DFT results

Compound & Symmetry & Case & Functional & Remark & Result & experiment \\
\hline
aluminum antimonide (110) & - & 19.5 Å film & DFT-HSE06 & - & ionisation energy 5.27 eV & ionisation energy 5.22 eV ((110) face) \\
Sn$_3$MgO$_4$ & Pmm2 & - & r²SCAN+D3(BJ) & - & unit-cell parameter a 3.780 angstrom; b-axis length 7.609 angstrom; length of lattice vector c 4.753 angstrom; density ρ 5.397 g/cc; average nearest-neighbor distance 2.094 angstrom; mean interlayer distance 4.753 angstrom & - \\
K2PtSi2 & P-3m1 & (11-20) surface, 11.5 Å film & DFT-HSE06 & - & ionisation energy 3.54 eV & - \\
Sr$_2$CN$_2$Cl$_2$ (100) & C2/m & 4.8 Å film & DFT-PBEsol & - & surface energy σ 0.62 J m-2 & - \\
Al$_2$GaIn$_2$P$_5$ (010) & Cm & 6.0 Å film & HSE06@PBE & - & calculated band gap E$_g$ 1.33 eV & - \\
antifluorite lithium telluride (111) & - & 7.4 Å film & HSE06@PBE & - & calculated minimum direct energy gap 3.799 eV & - \\
LuScO2Br2 & P4mm & Se substituting for Br (8-fold site), 1 in 8 & DFT-PBE & doubtful & net magnetic moment of the simulation cell (spin only) 1 Bohr magnetons; maximum site-projected spin moment 0.851 Bohr magnetons & - \\
NaLiS2 & C2/m & (010) surface, 6.9 Å film & DFT-PBE & - & electron affinity χ 3.57 eV & - \\
GaInSe$_3$ & R3m & - & PET-OMat-S+D3(BJ) (machine-learned potential) & - & K$_0$ 38 GPa & - \\
Zr$_2$PbBaO$_6$ & Pmm2 & F substituting for O (4-fold site), 16.7% F & DFT-PBE & - & calculated max. energy gap near E$_F$ 2.257 eV; calculated E$_{gap}$ (HOMO-LUMO) 0.000 eV & - \\
CrZrTi$_3$N$_5$ & Cm & - & PET-OMat-S (machine-learned potential) & - & shear modulus (VRH average) 139.6 GPa; E$_{Hill}$ 348.3 GPa; maximum phonon frequency at Γ (simulation cell) 598.4 cm-1; ΔH$_{mix}$ relative to Ti$_3$Cr$_2$N$_5$ (C2/m) and Ti$_3$Zr$_2$N$_5$ (C2/m) 20.61 meV/atom; ν$_H$ 0.247; longitudinal sound speed in the polycrystalline material 8.400 km/s & - \\
ReMo$_3$S$_7$Te & P3m1 & neutral S vacancy defect (site 6 of 7), 36-atom cell, from the pure elements & r²SCAN+rVV10+SOC & doubtful: it includes the strain energy of another functional's geometry & formation energy E$_f$ 3.27 eV & - \\
Ta3Nb5N8 & Pm & neutral N vacancy (site 3 of 4), 32-atom cell & DFT-r2SCAN & - & near-Fermi-level density of states (DOS, window half-width ≈ 0.4 eV) 0.231 states/eV per atom & - \\
In$_2$YN$_3$ (010) & Immm & 4.8 Å film & rev-vdW-DF2 & - & electron affinity χ 4.02 eV & - \\
chalcopyrite silver aluminium telluride (110) & - & 13.2 Å film & HSE06@PBE & - & electron affinity χ 3.69 eV & - \\
ZnMg$_5$O$_6$ & C2/m & P substituting for O (next to 4 Mg and 2 Zn), 1 in 12 & DFT-r2SCAN & - & unit-cell parameter a 16.19 angstrom; b-axis length 3.026 angstrom; length of lattice vector c 5.299 angstrom; mean dopant–neighbour distance over the 6 closest atoms 2.329 angstrom; relative change in volume per atom 8.608 % & - \\
Bi2Al4O9 & Pbam & neutral Al vacancy (6-fold site), 30-atom cell, from the pure elements & DFT (LDA) & doubtful: it includes the strain energy of another functional's geometry & formation energy E$_f$ 12.46 eV & - \\
MgCdS$_2$ & P3m1 & Cu substituting for Cd, 1 in 9 & DFT-PBE & - & unit-cell parameter a 4.088 angstrom; length of lattice vector c 6.657 angstrom; mean dopant–neighbour distance over the 4 closest atoms 2.339 angstrom; relative change in volume per atom -1.914 % & - \\
Ta$_3$B$_2$ (100) & P4/mbm & 9.3 Å film & DFT-r2SCAN & - & WF 4.17 eV & - \\
lead(II) selenide & - & slab model of the (001) surface, about 9 Å thick, with Ge for the outermost Pb & DFT-PBEsol & - & ionisation energy 5.30 eV & - \\
Ge$_2$SSe & P2$_1$/m & two-dimensional (2D) nanosheet, 2 layers & DFT (LDA) & - & electron affinity χ 3.82 eV & - \\
PdCo$_3$ & Imm2 & - & DFT-PBEsol & - & unit-cell parameter a 2.576 angstrom; b-axis length 8.209 angstrom; length of lattice vector c 4.402 angstrom; density ρ 10.10 g/cc; average nearest-neighbor distance 2.485 angstrom; min. internuclear distance 2.475 angstrom & - \\
W2AlSi3 & P4mm & (110) surface, 9.1 Å film & DFT-PBE & - & average nearest-neighbor distance 2.583 angstrom; height difference between the highest and lowest nuclei in the film 6.976 angstrom; min. internuclear distance 2.511 angstrom & - \\
HgMgS$_2$ & R3m & As substituting for S (next to 1 Hg and 3 Mg), 1 in 14 & DFT-PBEsol & doubtful: the moment doesn't fit the electron count, so bands are partly filled on this k-mesh & net magnetic moment of the simulation cell (spin only) 0.500 Bohr magnetons; maximum site-projected spin moment 0.125 Bohr magnetons & - \\
Al$_5$CuNbTi & P4/mmm & - & DFT-PBEsol & - & near-Fermi-level density of states (DOS, window half-width ≈ 0.4 eV) 0.706 states/eV per atom & - \\
CdZnGa4O8 & F-43m & Ge substituting for Ga, 1 in 8 & DFT (LDA) & doubtful: it includes the strain energy of another functional's geometry & substitutional energy 1.71 eV & - \\
Ga$_4$In$_2$PSb$_4$As & Pm & - & SevenNet-l3i5 (machine-learned potential) & - & formation energy per atom -0.18 eV/atom & - \\
indium monotelluride & P6$_3$/mmc & - & DFT (LDA) & doubtful: it includes the strain energy of another functional's geometry & formation energy per atom -0.26 eV/atom & InTe (I4/mcm): formation enthalpy -71.2 kJ/mol, or -0.369 eV/atom (298.15 K, direct synthesis in a calorimetric bomb) \\
tantalum mononitride & - & slab model of the (11$\bar{2}$0) surface, about 9 Å thick, with W for the outermost Ta & RPBE & - & near-Fermi-level density of states (DOS, window half-width ≈ 0.2 eV) 0.450 states/eV per atom & - \\
Zn$_2$NiMn & P4/mmm & - & DFT (LDA) & - & lowest zone-center optical phonon frequency (negative if imaginary) 162.4 cm-1 & - \\
WOS (100) & Cmmm & 10.4 Å film & PW91 & - & WF 4.61 eV & - \\
Zr$_2$CN & P4/mmm & Hf substituting for Zr (next to 6 C), 16.7% Hf & DFT-PBE & - & unit-cell parameter a 3.281 angstrom; length of lattice vector c 13.96 angstrom; mean dopant–neighbour distance over the 6 closest atoms 2.333 angstrom; relative change in volume per atom -0.634 % & - \\